{"formula": "triclinic C6Al2Cl10N2S4", "sg": "P-1, no. 2", "xc": "rVV10", "atomic volume [Å³ per atom]": 21.6, "lab value": "volume = 22.63 Å³/atom (293 K, diffraction)"}
{"formula": "Cu3Ag2Sn", "sg": "Amm2", "xc": "GGA-PBEsol", "atomic volume [Å³ per atom]": 14.9}
{"formula": "monoclinic NaZrPO5", "sg": "C2/c, no. 15", "xc": "GGA-PBEsol", "atomic volume [Å³ per atom]": 12.8}
{"formula": "tetragonal intermetallic Ni2AuIn", "sg": "P4/mmm, no. 123", "case": "biaxially strained by +1.5% in the (100) plane", "xc": "r²SCAN", "atomic volume [Å³ per atom]": 14.6}
{"formula": "cubic thallium lithium gallium fluoride Tl2LiGaF6", "sg": "Fm-3m, no. 225", "xc": "GGA-PBEsol", "atomic volume [Å³ per atom]": 13.7}
{"formula": "K2CaTiSe4", "sg": "P-1", "case": "P2/m order", "xc": "r²SCAN", "atomic volume [Å³ per atom]": 26.9}
{"formula": "Zn4Sn3SiP8", "sg": "C2", "case": "+1.2% biaxial strain in the (001) plane", "xc": "HSE", "atomic volume [Å³ per atom]": 22.2}
{"formula": "orthorhombic silver palladium oxide Ag2PdO2", "sg": "Immm, no. 71", "xc": "r²SCAN", "atomic volume [Å³ per atom]": 13.6, "lab value": "volume = 13.56 Å³/atom (diffraction)"}
{"formula": "rhombohedral tantalum cobalt nickel silicide Ta2Co3NiSi6", "sg": "R3m, no. 160", "xc": "GGA-PBEsol", "atomic volume [Å³ per atom]": 13.7}
{"formula": "Be4MgTe5", "sg": "I-4m2", "xc": "r²SCAN", "atomic volume [Å³ per atom]": 24.7}
{"formula": "Ag2Sb2SeS5", "sg": "Cm", "case": "at 6 GPa", "xc": "GGA-PBEsol", "atomic volume [Å³ per atom]": 20.5}
{"formula": "ZrCdAl2", "sg": "P4/mmm", "xc": "GGA-PBEsol", "atomic volume [Å³ per atom]": 18.0}
{"formula": "C12H8N2O4", "sg": "P-1", "xc": "HSE06+D3", "atomic volume [Å³ per atom]": 9.5, "lab value": "volume = 9.78 Å³/atom (298 K, diffraction)"}
{"formula": "rhombohedral Ga2B2N3As", "sg": "R3m, no. 160", "xc": "r²SCAN+rVV10", "atomic volume [Å³ per atom]": 10.7}
{"formula": "cubic intermetallic GaCdBi2", "sg": "Fm-3m, no. 225", "xc": "GGA-PBEsol", "atomic volume [Å³ per atom]": 25.6}
{"formula": "NiAl4", "sg": "I4/m", "xc": "HSE", "atomic volume [Å³ per atom]": 14.5}